KNa2YCl6 (R3) | MN12-SX | theoretical smallest direct gap 6.222 eV
Co-Fe compound Co₅Fe₃ (Cmmm, #65) | DFT (LDA) (remark: without LO-TO splitting) | highest optical phonon frequency at Γ 329 cm⁻¹
Mg-Ni-Ga compound MgNiGa₅ (P4/mmm, #123) | DFT-PBEsol | ΔEf -0.2 eV/atom
calcium manganese bismuth oxide (Ca₂MnBiO₆) (C2/m, #12) | MACE-MPA-0 (machine-learned potential) (remark: without LO-TO splitting) | highest optical phonon frequency at Γ 652 cm⁻¹
LTO La₂NiO₄, at 5 GPa | DFT-PBEsol | lattice parameter a 5.266 Å | b-axis lattice constant 12.67 Å | unit cell dimension c 5.266 Å | crystallographic density Dx 7.571 g cm⁻³ | mean nearest-neighbor separation 2.112 Å | minimum distance from O to its nearest neighbors 1.862 Å; vs experiment: La2NiO4 (Cmce): a = 5.462, b = 12.561, c = 5.497 Å (diffraction, on the paper's own axes); La2NiO4 (Fmmm) at ambient pressure: density 7.02 g/cm³ (powder, 298 K, from literature cell parameters, X-ray density)
gadolinium indium oxide (Gd₂InO₂) (I4/mmm, #139) | WC | D(E) averaged from about 0.2 eV below to about 0.2 eV above EF 0.692 states/eV per atom | spin polarization around the Fermi energy -14.63 % | maximum local spin moment 6.865 Bohr magnetons
Ca4Ir4Ga2SiGe (I4mm) | DFT-PBEsol | D(E) averaged from about 0.4 eV below to about 0.4 eV above EF 0.441 states/eV per atom
ZrGeTe4 (Cmc21), at 1.5 GPa | DFT-HSE06 | theoretical smallest direct gap 0.720 eV
nickel monosilicide (NiSi) (Pmmn, #59) | N12-SX | theoretical band-gap energy 0.0 eV; vs experiment: NiSi (Pnma): band gap 0 eV (metallic, no gap)
L12-ordered CrPt₃ | WC | D(E) averaged from about 0.2 eV below to about 0.2 eV above EF 1.180 states/eV per atom | average Fermi velocity 3.272 10⁵ m/s | spin polarization around the Fermi energy 56.29 % | maximum local spin moment 2.661 Bohr magnetons; vs experiment: ordered moment 2.88 μB (for Cr, polarized neutron diffraction)
BaCaY4O8 (F-43m) | DFT-PBEsol | bulk modulus 116 GPa
Al₄SnSiTe₂ (I4̄, #82), +1% biaxial strain in the (001) plane | DFT-r2SCAN | volume per atom 29 Å³/atom
CuO (P4/nmm) | rev-vdW-DF2 | volume per atom 12 Å³/atom; vs experiment: CuO (C2/c): volume 10.13 Å³/atom (diffraction)
BaMgAg2Al (I-4m2) | HSE12 | theoretical band-gap energy 0.0 eV
Li₂Lu₂Pd₂SnSi (R3m, #160), on the lattice of Li2Lu2Pd2SiGe | DFT-PBEsol | elastic stiffness constant C33 255.0 GPa | elastic stiffness constant C44 51.26 GPa | polycrystalline Poisson's ratio ν (Hill average) 0.296 | polycrystalline longitudinal sound velocity 4.726 km s⁻¹ | polycrystalline transverse sound velocity 2.545 km s⁻¹ | Debye temperature from elastic wave velocities 337.2 K
palladium platinum silicide (Pd₂Pt₆Si) (Immm, #71), -1.5% uniaxial strain along [010], other dimensions held | DFT-PBEsol | D(E) averaged from about 0.2 eV below to about 0.2 eV above EF 0.987 states/eV per atom | strain energy per atom 4.269 meV per atom | σ (uniaxial, tension positive) -6.600 GPa
Ru3Rh2Co2 (C2/m) | N12 | D(E) averaged from about 0.2 eV below to about 0.2 eV above EF 1.356 states/eV per atom | spin polarization around the Fermi energy -5.16 % | maximum local spin moment 0.882 Bohr magnetons
NaB₆C (Amm2, #38), +2% biaxial strain in the (001) plane | DFT-PBEsol | theoretical smallest direct gap 1.421 eV
PbMnZnF6 (P312) | DFT-PBEsol (remark: doubtful) | hole conductivity effective mass (directional harmonic mean) 5.092 m_0
FePd7 (Fm-3m), +0.75% biaxial strain in the (110) plane | DFT-r2SCAN | net magnetic moment μ 0.7 μ_B/atom
rock-salt gallium antimonide | DFT-PBEsol | volume per atom 23 Å³/atom
Ga6InN2As5 (Cm) | DFT-PBEsol | ΔEf -0.2 eV/atom
magnesium mercury beryllium telluride (Mg₂HgBeTe₄) (P3m1, #156) | DFT-r2SCAN | volume per atom 31 Å³/atom
manganese rhodium selenide (MnRh₂Se₄) (C2/m, #12), on the lattice of CoRh2Se4 | DFT-r2SCAN | mean nearest-neighbor separation 2.493 Å | mean distance between the manganese site and the 8 closest atoms 2.640 Å
Hg-Cu compound Hg₇Cu (Cmmm, #65) | DFT-HSE06 | theoretical band-gap energy 0.0 eV
Zr₂TiS₄Se₂ (P3m1, #156), +2% uniaxial strain along [11-20] | HSE06+D3 | theoretical band-gap energy 0.7 eV
Pb₄HgSeTe₄ (I4/mmm, #139) | WC | volume per atom 32 Å³/atom
titanium vanadium carbide (Ti₂V₂C₃) (R3m, #160) | MACE-MPA-0 (machine-learned potential) | bulk modulus 224 GPa
Cu2ScAlSe4 (I-42m) | DFT-HSE06 | theoretical smallest direct gap 2.442 eV
B2 NiMn (Pm3̄m, #221), +2% uniaxial strain along [001] | PET-OMat-S (machine-learned potential) | volume per atom 12 Å³/atom; vs experiment: unstrained NiMn (Pm-3m): volume 13.23 Å³/atom (diffraction)
U-Au compound UAu₂ (P6/mmm, #191) | DFT-PBEsol (remark: not the ground state) | volume per atom 19 Å³/atom; vs experiment: volume 20.31 Å³/atom (diffraction)
ytterbium silver mercury germanide (Yb₃Ag₂HgGe₃) (Amm2, #38) | DFT-PBEsol | theoretical band-gap energy 0.0 eV